Q: What does r²SCAN+rVV10 give for CsPbCl3 (space group P-1)?
A: The volume per atom is 33.9 Å³/atom.
Measurements on CsPbCl3 (Pm-3m) find a volume of 35.22 Å³/atom (diffraction).

Q: What does r²SCAN+U give for CrMn₂F₆ (space group P2₁/c)?
A: The volume per atom is 13.0 Å³/atom.

Task: estimate the DFT-PBE result for TaZr₂C₃ (space group P3̄m1).
Answer: volume per atom 12.4 Å³/atom

Task: estimate the r²SCAN+rVV10 result for CrF₃ (space group I4₁32).
Answer: volume per atom 17.9 Å³/atom

Q: What does r²SCAN+rVV10 give for GdSiTe₃ (space group R3̄)?
A: The volume per atom is 33.6 Å³/atom.

Task: estimate the DFT-r2SCAN result for CrNaKO₄ (space group P1̄) (spin-unpolarized).
Answer: volume per atom 16.5 Å³/atom

Task: estimate the r²SCAN+U result for VFeNaO₄ (space group Pc).
Answer: volume per atom 12.2 Å³/atom

Q: What does DFT-r2SCAN give for Mo₂Ta₃C₄ (space group R3̄m)?
A: The volume per atom is 11.6 Å³/atom.

Task: estimate the r²SCAN+rVV10 result for Al₃BaGe (space group I4mm).
Answer: volume per atom 22.8 Å³/atom

Q: What does r²SCAN+rVV10 give for Ta₂LaCsO₇ (space group P4/mmm)?
A: The volume per atom is 15.5 Å³/atom.

Task: estimate the DFT-PBE result for Cu₂GdSi₂ (space group I4/mmm).
Answer: volume per atom 16.1 Å³/atom
In experiments on it, the volume is 15.37 Å³/atom (diffraction).

Q: What does r²SCAN+rVV10 give for CaF2 (space group Fm-3m)?
A: The volume per atom is 13.2 Å³/atom.
Experimentally, CaF2 (Fm-3m) has a volume of 13.59 Å³/atom (diffraction).

Q: What does DFT-r2SCAN give for CuBaO₂ (space group Cmcm)?
A: The volume per atom is 16.5 Å³/atom.

Task: estimate the BEEF-vdW result for Mg₃Sb₂ (space group P4̄m2).
Answer: volume per atom 30.3 Å³/atom
Experiment gives Mg3Sb2 (P-3m1) a volume of 26.18 Å³/atom (diffraction).

Task: estimate the r²SCAN+U+rVV10 result for VFe₂O₄ (space group Imma).
Answer: volume per atom 10.7 Å³/atom

Q: What does DFT-PBE give for WScC₂ (space group P6₃/mmc)?
A: The volume per atom is 11.1 Å³/atom.

Q: What does DFT-r2SCAN give for Nb₃S₇ (space group P3̄)?
A: The volume per atom is 22.0 Å³/atom.

Q: What does DFT-r2SCAN give for PaCeBa₂O₆ (space group C2/m)?
A: The volume per atom is 17.6 Å³/atom.

Q: What does LAK give for Zn₄RbP₃ (space group R3̄m)?
A: The volume per atom is 21.4 Å³/atom.
As measured, Zn4RbP3 (P4/mmm) has a volume of 20.74 Å³/atom (200 K, diffraction).

Q: What does r²SCAN+rVV10 give for hauerite (MnS₂)?
A: The volume per atom is 18.2 Å³/atom.
In the lab, it shows a volume of 18.76 Å³/atom (diffraction).

Q: What does r²SCAN+rVV10 give for Sr2CrCl6 (space group C2/m)?
A: The volume per atom is 26.5 Å³/atom.

Task: estimate the DFT-r2SCAN result for AlCu₂Hf₄ (space group Cmmm).
Answer: volume per atom 17.8 Å³/atom

Task: estimate the r²SCAN+rVV10 result for SbAsO4 (space group P21/m).
Answer: volume per atom 14.6 Å³/atom
In experiments on it, the volume is 14.65 Å³/atom (diffraction).

Q: What does DFT-r2SCAN give for Cs₂TeBr₂F₄ (space group I4/mmm)?
A: The volume per atom is 31.7 Å³/atom.